Simulation summary

When Mg2Zn2S3Se (P3m1) (+1.6% biaxial strain in the (10-10) plane) is calculated with PBEsol, the calculated Eg^dir is 1.739 eV.
When NaIF2 (R-3m, no. 166) is calculated with HSE06@PBE, the calculated Eg^dir is 4.138 eV.
When unstrained TiO2 (anatase, I41/amd) is measured, the smallest direct gap is 3.5 eV. When TiO2 (P6222, no. 180) (+3% shear, axes [1-100] and [11-20]) is calculated with GFN1-xTB (tight binding), the calculated Eg^dir is 3.190 eV.
We ran PBEsol on YScTa2O8 (P2, no. 3) (+1.5% biaxial strain in (001), no Poisson relaxation) and found that its calculated Eg^dir is 4.083 eV.
We ran HSE06 on Ba3SnTi2O9 (P4/mmm) (at 4 GPa) and found that its calculated Eg^dir is 3.412 eV.
We ran r2SCAN on KInClBr (P4mm, no. 99) and found that its calculated Eg^dir is 3.277 eV.
Experiment gives SnS2 (CdI2 type, P-3m1) a smallest direct gap of 2.88 eV (single crystal, forbidden direct transitions, optical absorption). When 4H-SnS2 (P63mc) is calculated with PBE+D3(BJ), the calculated Eg^dir is 1.433 eV.
We ran HSE06 on a 2D sheet of SnSSe and found that its calculated Eg^dir is 1.304 eV.
In the lab, Cd0.5Zn0.5S0.5Se0.5 (wurtzite, P63mc) shows a band gap of 2.45 eV (film, 300 K, optical transmission). When CdZnSSe (P-6m2, no. 187) is calculated with HSE03, the calculated Eg^dir is 1.971 eV.
Measurements on PbHfO3 (perovskite, Pbam) find a band gap of 3.4 eV (optical measurement). We ran PBEsol on cubic perovskite PbHfO3 and found that its calculated Eg^dir is 2.393 eV.
When ScAl2BN4 (Pm, no. 6) is calculated with BLYP, the calculated Eg^dir is 2.564 eV.
When InN (P63mc) is measured, the band gap is 0.7 eV (approximate). When wurtzite InN is calculated with HSEsol, the calculated Eg^dir is 0.645 eV.
We ran PBEsol on BaCdAsF (P4/nmm) and found that its calculated Eg^dir is 0.901 eV.
We ran LDA on Cd7S6Se (R3m, no. 160) and found that its calculated Eg^dir is 0.545 eV.
We ran HSE06@PBE on Sn3SiC4 (P-43m) (+0.8% biaxial strain in the (001) plane) and found that its calculated Eg^dir is 2.373 eV.
We ran HSE06 on Al3GaB2N6 (P1, no. 1) (in the unit cell of Al3InB2N6) and found that its calculated Eg^dir is 5.393 eV.
In experiments on BaBiO2Cl (Cmcm), the band gap is 3.71 eV (powder, UV-vis diffuse reflectance). We ran PBE0@PBE on BaBiO2Cl (Cmcm, no. 63) and found that its calculated Eg^dir is 5.256 eV.
We ran LDA on Hf2ZrSnO8 (P1, no. 1) (under uniaxial strain of +2.4% in the [001] direction) and found that its calculated Eg^dir is 3.510 eV.
When MgCd2ZnO4 (P3m1) is calculated with HSE06, the calculated Eg^dir is 1.501 eV.
When PbZrO3 (P4mm, no. 99) is calculated with HSE06@PBE, the calculated Eg^dir is 3.744 eV.
We ran PBE on Ga2AlP3 (P3m1) (+2.4% uniaxial strain along [1-100], other dimensions held) and found that its calculated Eg^dir is 1.448 eV.
When HfSnO4 (P-3m1, no. 164) (under biaxial strain of +1% in the (0001) plane) is calculated with PBE, the calculated Eg^dir is 2.157 eV.
When InTaO4 (P2/c, no. 13) (in the unit cell of GdTaO4) is calculated with r2SCAN, the calculated Eg^dir is 3.602 eV.
When HfZrGe2O8 (C2/m, no. 12) is calculated with PBE, the calculated Eg^dir is 1.399 eV.